DFT results

We ran PBE on the PbSnS2(10-10) surface in R-3m (4.8 Å thick film) and found that its calculated band gap is 0.90 eV. Experimentally, bulk PbSnS2 (Pnma) has an optical gap of 1.05 eV.
We ran PBE on Cs2Cd2Cl3Br3 in P-6m2 and found that its calculated band gap is 3.11 eV.
We ran LDA (VWN) on bcc Li and found that its calculated band gap is 0.00 eV. When it is measured, the band gap is 0 eV (bcc, a metal, no gap).
When K6InAs3 in P21/m is calculated with HSE06@PBE, the calculated band gap is 0.90 eV.
When the O'3-NaNiO2(100) surface (7.5 Å thick film) is calculated with LDA, the calculated band gap is 0.00 eV.
We ran PBEsol on K2NaAlF6 in Fm-3m and found that its calculated band gap is 7.03 eV.
We ran mBJ on Li4SiGeO6 in Cm and found that its calculated band gap is 6.48 eV.
When the B2NP(11-20) surface in P3m1 (8.6 Å thick film) is calculated with PBE, the calculated band gap is 0.78 eV.
When LaNbO4 in I41/a is calculated with PBE0@PBE, the calculated band gap is 6.90 eV. In the lab, LaNbO4 (monoclinic fergusonite, C2/c) shows a band gap of 4.35 eV (powder, UV-vis diffuse reflectance).
When In4SeS3 in Pm is calculated with PBE, the calculated band gap is 1.33 eV.
We ran HSE06 on ordered PbS0.5Se0.5 in R-3m and found that its calculated band gap is 0.72 eV. Experimentally, PbS0.5Se0.5 (alloy, Fm-3m) has a band gap of 0.33 eV (300 K).
When the (010) surface of GaAlSb2 in Cm (6.6 Å film) is calculated with PBE (remark: doubtful: the gap is so narrow that the bands may be crossed or inverted), the calculated band gap is 0.10 eV.
When the (11-20) surface of In3GaAlSb5 in R3m (9.0 Å film) is calculated with HSE06, the calculated band gap is 1.30 eV.
When the SnZnSeTe(11-20) surface in R3m (6.1 Å thick film) is calculated with PBE, the calculated band gap is 0.59 eV.
We ran PBEsol on the (10-10) surface of wurtzite CdTe in P63mc (11.9 Å film) and found that its calculated band gap is 1.25 eV. In the lab, CdTe (P63mc) shows a band gap of 1.47 eV (film, UV-Vis absorption).
When the (11-20) surface of SnSiGe2 in P3m1 (8.3 Å film, hydrogen-capped) is calculated with PBE, the calculated band gap is 1.24 eV.
We ran PBEsol on Zr2AsP3S12 in Pm and found that its calculated band gap is 1.19 eV.
When the ordered Zr0.5Ti0.5O2(100) surface in C2/m (6.1 Å thick film) is calculated with PBE, the calculated band gap is 3.61 eV. Experimentally, bulk Zr0.5Ti0.5O2 (alloy, Pbcn) has a band gap of 3.65 eV (diffuse reflectance at room temperature).
When beta-brass (CuZn) in Pm-3m is calculated with WC, the calculated band gap is 0.00 eV. Measurements on it find a band gap of 0 eV (metallic, no gap).
We ran vdW-DF-cx on the TiMoN2(10-10) surface in P-3m1 (9.9 Å thick film) and found that its calculated band gap is 0.00 eV.
When the InGaAlAs3(11-20) surface in P3m1 (8.2 Å thick film) is calculated with HSE06@PBE, the calculated band gap is 1.70 eV.
When the rutile TiO2(110) surface (16.2 Å thick film) is calculated with PBE, the calculated band gap is 1.67 eV. When bulk TiO2 (rutile, P42/mnm) is measured, the band gap is 3.05 eV (298 K).
When the SrPdCdGa2(100) surface in P4/nmm (6.6 Å thick film) is calculated with PBEsol, the calculated band gap is 0.00 eV.
We ran r2SCAN+D3(BJ) on a nanosheet of GaS in R-3m (thickness 1 layer) and found that its calculated band gap is 3.02 eV. Experimentally, GaS (3-layer polytype, R-3m) has a band gap of 2.55 eV (film, room-temperature photoluminescence).